When HfVPtSe6 (P3m1, No. 156) is calculated with PBE+D3(BJ), the volume is 21.4 Å³/atom.

We ran PET-OMat-S (machine-learned potential) on KMoO4 (I41/a) and found that its volume is 17.2 Å³/atom.

Experimentally, unstrained Sr2SnS4 (Ama2) has a volume of 26.61 Å³/atom (diffraction). When Sr2SnS4 (Ama2, No. 40) (-1.2% (010) biaxial strain) is calculated with DFT (PBEsol), the volume is 25.9 Å³/atom.

When Co2PdNi2 (R-3m, No. 166) (pressurized to 5 GPa) is calculated with MACE-MPA-0 (machine-learned potential), the volume is 11.7 Å³/atom.

When AlAs (F-43m) is measured, the volume is 22.67 Å³/atom (diffraction). We ran GFN1-xTB (tight binding) on wurtzite AlAs (P63mc) and found that its volume is 21.7 Å³/atom.

In the lab, KNbO3 (Amm2) shows a volume of 12.94 Å³/atom (diffraction). We ran MS2 on KNbO3 (Amm2) and found that its volume is 13.3 Å³/atom.

When Hf2SeSH4 (P4/mmm, No. 123) is calculated with DFT (PBE), the volume is 19.4 Å³/atom.

We ran DFT (PBE) on CoNi3Si2 (P-3m1) and found that its volume is 10.9 Å³/atom.

When Ge2TiSbTe5 (P3m1, No. 156) is calculated with rev-vdW-DF2, the volume is 28.1 Å³/atom.

We ran DFT (PBE) on HfTiSi2 (Pmmm) and found that its volume is 16.1 Å³/atom.

We ran DFT (PBE) on Sr3Co2Ga6 (Immm, No. 71) and found that its volume is 22.3 Å³/atom.

We ran PET-MAD-S 1.6 (machine-learned potential) on ScIn2AlN4 (P3m1, No. 156) and found that its volume is 14.0 Å³/atom.

When La3Hg (P63/mmc, No. 194) is calculated with PET-OMat-S (machine-learned potential), the volume is 32.2 Å³/atom.

We ran DFT (PBE) on Co4TaZrSi4 (C2/m, No. 12) and found that its volume is 13.2 Å³/atom.

We ran PBE+U on Ba3MnVO7 (I4mm, No. 107) and found that its volume is 14.3 Å³/atom.

When cubic perovskite rubidium magnesium trifluoride (Pm-3m, No. 221) is calculated with PBE+D3(BJ), the volume is 13.8 Å³/atom.

We ran CHGNet 0.3.0+D3(BJ) (machine-learned potential) on perovskite barium zirconium trisulfide (Pnma, No. 62) and found that its volume is 24.6 Å³/atom.

We ran DFT-LDA on NbP (I41md) (-2% uniaxial strain along [001]) and found that its volume is 15.4 Å³/atom.

When Ga5BN3P3 (Cm, No. 8) is calculated with DFT (PBE), the volume is 14.9 Å³/atom.

Experiment gives ZrN (Fm-3m) a volume of 11.99 Å³/atom (diffraction). We ran SCAN on ZrN (P63/mmc) and found that its volume is 12.0 Å³/atom.

We ran r2SCAN meta-GGA on CdHgTe2 (Pmc21, No. 26) and found that its volume is 35.4 Å³/atom.

When CdZnF4 (Cmmm, No. 65) (pressurized to 12 GPa) is calculated with DFT (PBE), the volume is 12.7 Å³/atom.

Experiment gives HgS (F-43m) a volume of 25.05 Å³/atom (diffraction). When wurtzite mercuric sulfide (P63mc, No. 186) is calculated with SCAN, the volume is 25.7 Å³/atom.

When KMnF3 (Pm-3m) is measured, the volume is 14.65 Å³/atom (293 K, diffraction). When cubic perovskite potassium manganese trifluoride is calculated with MACE-MPA-0 (machine-learned potential), the volume is 15.6 Å³/atom.